Calculated properties

Task: estimate the HSE06@PBE result for a (100)-oriented surface of Al3PAs2 [I-4m2, tetragonal] (film thickness 4.0 Å).
Answer: theoretical lowest direct band-gap energy E_dir 3.010 eV

Task: estimate the PBE0@PBE result for a (11-20)-oriented surface of Al2GaP2As [P3m1, trigonal] (film thickness 3.9 Å).
Answer: theoretical lowest direct band-gap energy E_dir 3.562 eV

Q: What does PBE give for the (001) surface of SrTe2 [Pa-3] (11.9 Å film)?
A: The theoretical lowest direct band-gap energy E_dir is 1.462 eV.

In experiments on Bi2Se3 (R-3m), the band gap is 0.3 eV (rhombohedral, single crystal).
Q: What does PBE0@PBE give for rhombohedral bismuth selenide [R-3m, rhombohedral]?
A: The theoretical lowest direct band-gap energy E_dir is 0.940 eV.

Experimentally, bulk CuI (zincblende, F-43m) has a band gap of 3.1 eV.
Task: estimate the optB88-vdW result for a (110)-oriented surface of γ-copper(I) iodide [F-43m, cubic] (film thickness 6.3 Å).
Answer: theoretical lowest direct band-gap energy E_dir 1.480 eV

Experiment gives bulk TiO2 (rutile, P42/mnm) a smallest direct gap of 3.2 eV.
Task: estimate the HSE06 result for a (100)-oriented surface of rutile titanium dioxide (film thickness 13.9 Å).
Answer: theoretical lowest direct band-gap energy E_dir 3.670 eV

Q: What does HSE06@PBE give for a (100)-oriented surface of InBAsP [Pmn21, orthorhombic] (film thickness 5.5 Å)?
A: The theoretical lowest direct band-gap energy E_dir is 1.056 eV.

Measurements on GaP0.5As0.5 (alloy, F-43m) find a smallest direct gap of 2.04 eV (polycrystal, 1e+17 carriers per cm³, 300 K, electroreflectance).
Q: What does HSE06@PBE give for Ga2PAs [P-4m2]?
A: The theoretical lowest direct band-gap energy E_dir is 1.954 eV.

Q: What does PBE give for a (001)-oriented surface of scandium tantalate [C2/m, monoclinic] (film thickness 19.5 Å)?
A: The theoretical lowest direct band-gap energy E_dir is 3.668 eV.

Q: What does HSE06@PBE give for an ultrathin sheet of Janus SnSSe (3-layer stack)?
A: The theoretical lowest direct band-gap energy E_dir is 1.686 eV.

When bulk HgTe (F-43m) is measured, the band gap is 0.0 eV (300 K).
Task: estimate the HSE06 result for a (10-10)-oriented surface of wurtzite mercury telluride [P63mc, hexagonal] (film thickness 4.0 Å).
Answer: theoretical lowest direct band-gap energy E_dir 1.626 eV

Task: estimate the HSE06@PBE result for a (101)-oriented surface of thallium gallium telluride [I4/mcm, tetragonal] (film thickness 5.3 Å).
Answer: theoretical lowest direct band-gap energy E_dir 1.156 eV

Experiment gives bulk BaSnS2 (monoclinic, P21/c) a band gap of 2.4 eV.
Q: What does HSE06@PBE give for a (010)-oriented surface of BaSnS2 [P21/c, monoclinic] (film thickness 6.2 Å)?
A: The theoretical lowest direct band-gap energy E_dir is 2.853 eV.

Task: estimate the r2SCAN result for the (110) surface of RhTaO4 [I41md] (4.7 Å film).
Answer: theoretical lowest direct band-gap energy E_dir 1.468 eV

Q: What does AM05 give for a (101)-oriented surface of SnSi2 [I41/amd, tetragonal] (film thickness: 12.0 Å, termination: H)?
A: The theoretical lowest direct band-gap energy E_dir is 0.635 eV.

Q: What does HSEsol give for SnGe4Te5 [Cm, monoclinic] (remark: doubtful: the step to a band edge, which was taken from another method's bands, may not hold here)?
A: The theoretical lowest direct band-gap energy E_dir is 0.483 eV.

Q: What does PBEsol give for LiSrSb [Pnma, orthorhombic]?
A: The theoretical lowest direct band-gap energy E_dir is 0.539 eV.

Q: What does PBE give for ZrSSe [C2/m]?
A: The theoretical lowest direct band-gap energy E_dir is 0.457 eV.

In the lab, bulk PbFCl (P4/nmm) shows a band gap of 5.2 eV (single crystal, reflection spectroscopy).
Q: What does LDA give for a (100)-oriented surface of matlockite (PbFCl) [P4/nmm, tetragonal] (film thickness 10.2 Å)?
A: The theoretical lowest direct band-gap energy E_dir is 3.403 eV.

Q: What does HSE06 give for a (100)-oriented surface of Cu3BrI2 [Imm2, orthorhombic] (film thickness 6.3 Å)?
A: The theoretical lowest direct band-gap energy E_dir is 2.383 eV.

In the lab, bulk AlN (2H, P63mc) shows a band gap of 6.2 eV (direct).
Q: What does HSE06@PBE give for the (11-20) surface of wurtzite AlN [P63mc] (4.7 Å film)?
A: The theoretical lowest direct band-gap energy E_dir is 3.236 eV.

Experiment gives bulk PbS (rocksalt, Fm-3m) a smallest direct gap of 0.41 eV (300 K).
Task: estimate the HSE06 result for the (001) surface of galena (PbS) [Fm-3m] (14.8 Å film).
Answer: theoretical lowest direct band-gap energy E_dir 1.247 eV

In the lab, bulk SiO2 (P42/mnm) shows an optical gap of 8.75 eV (single crystal, 290 K, optical absorption threshold).
Q: What does PBE0@PBE give for a (0001)-oriented surface of low quartz (silica) (film thickness 9.1 Å)?
A: The theoretical lowest direct band-gap energy E_dir is 6.453 eV.

Experiment gives bulk ZnO (P63mc) a band gap of 3.44 eV (0 K, direct).
Q: What does HSE06@PBE give for the (100) surface of ZnO [P42/mnm] (11.1 Å film) (remark: doubtful: differences from other cells or methods may come from unequal k-meshes, smearings or other settings)?
A: The theoretical lowest direct band-gap energy E_dir is 2.735 eV.